Calculated properties

* Mg<sub>4</sub>Au<sub>3</sub>In (space group #166): SG4 DOS near E<sub>F</sub> (about ±0.2 eV) 0.281 states/eV per atom
* TiMo<sub>6</sub> (space group #69): r2SCAN meta-GGA DOS near E<sub>F</sub> (about ±0.2 eV) 0.670 states/eV per atom
* RhPd<sub>7</sub> (space group #225): DFT (PBEsol) DOS near E<sub>F</sub> (about ±0.4 eV) 1.692 states/eV per atom
* Ag2MnCr2S6 (space group C2/m), (010) surface, 5.1 Å film: HISS (remark: doubtful: the result may owe much to the strain of another method's geometry) E<sub>vac</sub> − E<sub>CBM</sub> 5.33 eV
* Sc<sub>5</sub>Co<sub>4</sub>Cu (space group #123), (101)-oriented surface, 12.0 Å film: DFT-LDA (remark: doubtful: it includes the strain energy of another functional's geometry) surface energy γ 2.32 J m⁻²
* LaV<sub>2</sub>Si<sub>2</sub>C (space group #123), point defect Pb<sub>Si</sub>, 1 in 8: r2SCAN+SOC DOS near E<sub>F</sub> (about ±0.4 eV) 0.627 states/eV per atom
* Mg<sub>5</sub>Sc<sub>3</sub> (space group #65), point defect Nb<sub>Sc</sub> (14-fold site), 1 in 12: r2SCAN meta-GGA lattice parameter a 7.302 Å, b 9.979 Å, c lattice constant 4.962 Å, ⟨d<sub>NN</sub>⟩ (dopant site, 14-fold coordination) 3.237 Å, ΔV<sub>atom</sub>/V<sub>atom</sub> -1.847 %
* Pb<sub>2</sub>SeTe (space group #59), (100)-oriented surface, 4.4 Å film: HSE06 hybrid DFT computed minimum direct band gap 1.742 eV; vs observed: bulk PbSe0.5Te0.5 (alloy, Fm-3m): band gap = 0.3 eV (300 K, optical gap)
* Sr<sub>2</sub>Pd<sub>4</sub>P<sub>3</sub>Sb (space group #115), point defect Sn<sub>Sb</sub>, 1 in 4: rMS-RPBEl DOS near E<sub>F</sub> (about ±0.4 eV) 0.491 states/eV per atom
* YScInAl (space group F-43m), neutral Al-on-Y antisite, 32-atom cell, from the pure elements: r2SCAN meta-GGA defect formation energy 1.19 eV
* Mg<sub>2</sub>Ir<sub>5</sub>GaB<sub>2</sub> (space group #127), point defect Zn<sub>Ga</sub>, 1 in 4: HSE06 hybrid DFT (remark: doubtful: it includes the strain energy of another functional's geometry) energy of substitution 0.99 eV
* CaGe<sub>3</sub>S<sub>4</sub> (space group #6), point defect Cu<sub>Ca</sub>, 1 in 4: r2SCAN+rVV10 computed widest band gap in the vicinity of the Fermi level 0.583 eV, computed energy gap between occupied and unoccupied states 0.000 eV
* PdNi4, (110) film, about 8 Å thick ({210} on the underlying cubic axes): DFT-LDA net spin moment 0.60 Bohr magnetons per atom
* BiGaSnTe (space group #160), neutral point defect V<sub>Bi</sub>, 28-atom cell: vdW-DF-cx DOS near E<sub>F</sub> (about ±0.4 eV) 0.199 states/eV per atom
* AgZn<sub>2</sub>MnS<sub>4</sub> (space group #121), point defect Ga<sub>Zn</sub>, 1 in 8: DFT (PBEsol) DOS near E<sub>F</sub> (about ±0.4 eV) 0.267 states/eV per atom, spin polarization ratio near the Fermi energy 99.32 %, total spin magnetic moment of the cell 17 Bohr magnetons, maximum site-projected spin moment 3.682 Bohr magnetons
* Co<sub>2</sub>SnGe (space group #14), (001)-oriented surface, 5.4 Å film: r2SCAN meta-GGA DOS near E<sub>F</sub> (about ±0.2 eV) 0.457 states/eV per atom, spin polarization ratio near the Fermi energy -18.66 %, maximum site-projected spin moment 1.687 Bohr magnetons
* SnGe<sub>2</sub>Si<sub>3</sub>N<sub>8</sub> (space group #44), neutral point defect V<sub>N</sub> (next to 1 Ge and 3 Si), 28-atom cell, from the pure elements: r2SCAN+rVV10 (remark: doubtful: it includes the strain energy of another functional's geometry) defect formation energy 4.55 eV
* Zr<sub>2</sub>AlSi<sub>2</sub> (space group #15): rMS-RPBEl DOS near E<sub>F</sub> (about ±0.2 eV) 0.442 states/eV per atom
* VRh<sub>2</sub>Ga (space group #123), neutral point defect Ga<sub>Rh</sub>, 32-atom cell, from the pure elements: HSE06 hybrid DFT (remark: doubtful: it includes the strain energy of another functional's geometry) defect formation energy 0.87 eV
* Li2HgHF6 (space group C2/m), (100) surface, 11.2 Å film: HSE03+SOC (remark: doubtful: the gap is so narrow that the bands may be crossed or inverted) computed minimum direct band gap 0.058 eV
* Ir<sub>3</sub>Si (space group #140), point defect Bi<sub>Si</sub>, 25% Bi: r2SCAN meta-GGA lattice parameter a 5.314 Å, c lattice constant 8.198 Å, ⟨d<sub>NN</sub>⟩ (dopant site, 8-fold coordination) 2.647 Å, ΔV<sub>atom</sub>/V<sub>atom</sub> 5.508 %
* Cs<sub>2</sub>Sr<sub>2</sub>AsBi (space group #99), point defect Ge<sub>Bi</sub>, 1 in 4: vdW-DF-cx total spin magnetic moment of the cell 1 Bohr magnetons, maximum site-projected spin moment 0.515 Bohr magnetons
* Zn<sub>2</sub>SnSiN<sub>4</sub> (space group #82), point defect Fe<sub>Sn</sub>, 1 in 5: HSE06 hybrid DFT energy of substitution 1.35 eV
* Y6BiSe5 (space group C2/m), (010) surface, 6.1 Å film: DFT-LDA vacuum work function 3.11 eV
* MgRh2 (space group P63/mmc), (10-10) surface, 13.2 Å film: rev-vdW-DF2 DOS near E<sub>F</sub> (about ±0.2 eV) 0.883 states/eV per atom
* NbFeNi2 (space group I4/mmm), (100) surface, 7.2 Å film: HSEsol net spin moment 0.60 Bohr magnetons per atom
* InAl4As3Sb2 (space group Imm2), (010) surface, 8.4 Å film: r2SCAN meta-GGA computed electronic band gap 1.07 eV
* La2NiAgZn (space group P21/m), (010) surface, 4.5 Å film: HISS+SOC DOS near E<sub>F</sub> (about ±0.2 eV) 0.604 states/eV per atom
* trirutile Ta<sub>2</sub>VO<sub>6</sub>, (100)-oriented surface, 7.1 Å film: PET-OMat-S (machine-learned potential) (remark: not the ground state) surface energy γ 1.08 J m⁻²
* BaPtBi (space group #187), point defect K<sub>Ba</sub>, 1 in 8: HSE06 hybrid DFT energy of substitution 2.01 eV
* HfZrVN3 (space group Imm2), (010) surface, 8.9 Å film: mBEEF (remark: doubtful) spin polarization ratio near the Fermi energy -8.74 %
* Rh<sub>2</sub>Pt (space group #164), neutral point defect Pt<sub>Rh</sub>, 27-atom cell, Pt-rich: DFT (PBEsol) defect formation energy -0.04 eV